Computed values

Compound, Space group, Case, Functional, Result, lab value
orthorhombic AlIn2Sb3 (010), "Imm2, #44", 13.6 Å thick, HSE06@PBE, calculated smallest direct gap 1.325 eV, -
monoclinic BaGaLiP2 (100), "C2/m, #12", 16.2 Å thick, HSE12, calculated smallest direct gap 1.420 eV, -
CdI2-type silicon(IV) sulfide, -, -, HISS, calculated smallest direct gap 3.337 eV; hole mass (harmonic mean over directions) 0.449 m_e, -
monoclinic BaS4Ti, "C2/c, #15", -, hybrid DFT (HSE06), calculated smallest direct gap 2.362 eV, -
orthorhombic bismuth fluoride (BiF3), "Cmcm, #63", "(001) face, 10.9 Å thick", DFT (r2SCAN), calculated smallest direct gap 5.528 eV, -
monoclinic Cl4MgTl2, "C2/m, #12", -, HISS, calculated smallest direct gap 5.020 eV; hole mass (harmonic mean over directions) 0.996 m_e, -
monoclinic Cs2F4O2W, "C2/m, #12", -, HISS, calculated smallest direct gap 5.132 eV, -
tetragonal BeCu2I4 (101), "I-42m, #121", 15.8 Å thick, hybrid DFT (HSE06), calculated smallest direct gap 3.868 eV, -
monoclinic ordered WS1.5Te0.5, "P2/m, #10", "freestanding sheet, 3L", HISS, calculated smallest direct gap 1.985 eV; hole mass (harmonic mean over directions) 0.768 m_e, -
orthorhombic Be2CdSe3 (010), "Fdd2, #43", 5.8 Å thick, DFT-PBEsol, calculated smallest direct gap 2.285 eV, -
monoclinic In2O7Ti2 (110), "C2/m, #12", 15.6 Å thick, WC, calculated smallest direct gap 2.862 eV, -
orthorhombic magnesium telluride (MgTe), "Pmmn, #59", "(010) face, 7.0 Å thick", HISS+SOC, calculated smallest direct gap 3.220 eV, bulk MgTe (F-43m): band gap = 3.5 eV (quoted in the Experimental column of Table 1)
Sr2VN3, C2/c, "(001) surface, 18.3 Å film", HISS+SOC, calculated smallest direct gap 3.165 eV, -
rhombohedral Cd4NaP3 (11-20), "R-3m, #166", 8.6 Å thick, sX-LDA, calculated smallest direct gap 0.672 eV, -
monoclinic KLiO2Zn, "C2/m, #12", -, HISS, calculated smallest direct gap 4.776 eV, -
tetragonal Br4Cs5H, "I4/mmm, #139", -, DFT-PBEsol, calculated smallest direct gap 2.950 eV, -